Computed values

Task: estimate the DFT-PBEsol result for In5PAs2Sb2 (space group Cm) (-1.2% biaxial strain in the (010) plane).
Answer: unit-cell parameter a 14.41 Å, b-axis lattice constant 4.440 Å, cell length c 10.63 Å, D_calc 5.606 g/cm³, average nearest-neighbor distance 2.625 Å and d_min(As–first shell) 2.609 Å

Q: What does DFT-PBE give for ordered PtNi3Ge0.5Si3.5 (space group Pm)?
A: The unit-cell parameter a is 5.319 Å, the b-axis lattice constant is 3.433 Å, the cell length c is 11.59 Å, the D_calc is 7.938 g/cm³, the average nearest-neighbor distance is 2.327 Å and the conventional-cell β is 90.28 °.

Task: estimate the PBE+U result for VFe8Zn3O16 (space group P-4m2).
Answer: unit-cell parameter a 6.043 Å and cell length c 8.557 Å

Q: What does DFT-PBEsol give for half-Heusler MgNiBi (space group F-43m)?
A: The unit-cell parameter a is 6.173 Å, the D_calc is 8.245 g/cm³ and the average nearest-neighbor distance is 2.673 Å.
Experiment gives MgNiBi (F-43m) a = 6.166 Å (cubic fluorite-like).

Task: estimate the DFT-PBE result for MgIrAs2 (space group R3m).
Answer: unit-cell parameter a 4.065 Å, cell length c 20.09 Å, D_calc 6.350 g/cm³ and average nearest-neighbor distance 2.425 Å

Q: What does DFT-PBE give for MoCr2Si6 (space group C222) (-0.5% biaxial strain in the (001) plane)?
A: The unit-cell parameter a is 4.482 Å, the b-axis lattice constant is 7.716 Å, the cell length c is 6.458 Å, the D_calc is 5.479 g/cm³, the average nearest-neighbor distance is 2.482 Å and the d_min(Mo–first shell) is 2.555 Å.

Task: estimate the DFT-PBE result for Li2CoSn (space group P-3m1).
Answer: unit-cell parameter a 4.284 Å and cell length c 16.73 Å

Task: estimate the DFT-PBE result for VBi6P4 (space group P63mc).
Answer: unit-cell parameter a 11.38 Å and cell length c 5.907 Å

Task: estimate the DFT-PBE result for HgZn2Sn3P6 (space group P-4m2) (-1% biaxial strain in the (110) plane).
Answer: unit-cell parameter a 4.086 Å, cell length c 17.24 Å, D_calc 5.040 g/cm³, average nearest-neighbor distance 2.473 Å, d_min(Zn–first shell) 2.397 Å and largest Zn–ligand distance in the first coordination shell 2.397 Å

Q: What does PBE+D3(BJ) give for NbWSSe3 (space group P3m1) (-2% biaxial strain in the (0001) plane)?
A: The unit-cell parameter a is 3.246 Å, the cell length c is 12.61 Å, the D_calc is 7.876 g/cm³, the average nearest-neighbor distance is 2.510 Å, the d_min(Nb–first shell) is 2.562 Å and the largest Nb–ligand distance in the first coordination shell is 2.565 Å.

Task: estimate the PBE+D3(BJ) result for TiSnS3Se (space group P3m1) (+0.8% biaxial strain in the (0001) plane).
Answer: unit-cell parameter a 3.587 Å, cell length c 11.50 Å, D_calc 4.427 g/cm³, average nearest-neighbor distance 2.524 Å, d_min(Se–first shell) 2.597 Å and largest Se–ligand distance in the first coordination shell 2.597 Å

Q: What does DFT-PBEsol give for Ni3Al5 (space group P4/mmm) (+2% biaxial strain in the (001) plane)?
A: The unit-cell parameter a is 3.915 Å, the cell length c is 6.679 Å, the D_calc is 5.044 g/cm³, the average nearest-neighbor distance is 2.526 Å, the d_min(Al–first shell) is 2.475 Å and the largest Al–ligand distance in the first coordination shell is 2.768 Å.

Task: estimate the DFT-PBE result for LiCl (space group P63mc) (at 4 GPa).
Answer: unit-cell parameter a 3.773 Å, cell length c 5.989 Å, D_calc 1.907 g/cm³, average nearest-neighbor distance 2.287 Å, d_min(Cl–first shell) 2.287 Å and largest Cl–ligand distance in the first coordination shell 2.297 Å
As measured, LiCl (P63mc) has a = 3.852, c = 6.118 Å (film, 223 K, powder X-ray diffraction). As measured, LiCl (rock salt, Fm-3m) at ambient pressure has a density of 2.073 g/cm³ (295 K, X-ray density).

Task: estimate the DFT-PBE result for a free-standing 2D crystal of titanium disulfide.
Answer: unit-cell parameter a 3.412 Å, average nearest-neighbor distance 2.429 Å and thickness between the outermost atoms 2.842 Å

Task: estimate the DFT-PBE result for ordered Ba0.5Sr0.5TiO3 (space group P4/mmm) (+2% uniaxial strain along [110]).
Answer: unit-cell parameter a 5.682 Å, cell length c 3.964 Å, D_calc 5.408 g/cm³, average nearest-neighbor distance 2.157 Å, d_min(Ti–first shell) 1.982 Å and largest Ti–ligand distance in the first coordination shell 2.035 Å

Q: What does DFT-PBEsol give for Hf2ZrNbO8 (space group P-4m2)?
A: The unit-cell parameter a is 3.554 Å, the cell length c is 10.20 Å, the D_calc is 8.619 g/cm³ and the average nearest-neighbor distance is 2.052 Å.